Simulation summary

- Li3As in Pm-3n: PET-OMAD-S+D3(BJ) (machine-learned potential) cell volume per atom 13 Å³/atom [observed: Li3As (P63/mmc): volume = 16.27 Å³/atom (diffraction)]
- CsRbK2Au2P2 in Pm: PBEsol+D3(BJ) cell volume per atom 27 Å³/atom
- K2PbSnBi2 in P3m1: optB86b-vdW cell volume per atom 39 Å³/atom
- Mg3Pd6Ag2Au in C2/m: r2SCAN meta-GGA cell volume per atom 16 Å³/atom
- SrNi2As2 in I4/mmm, -1.5% (100) biaxial strain: HSE06 hybrid DFT cell volume per atom 17 Å³/atom
- Sr3CuAg2As3 in R32: PET-OMat-S (machine-learned potential) cell volume per atom 25 Å³/atom
- CaAgI2Br in C2: HSE06 hybrid DFT cell volume per atom 35 Å³/atom
- KCuCl2 in I-42d: r2SCAN+D4 cell volume per atom 24 Å³/atom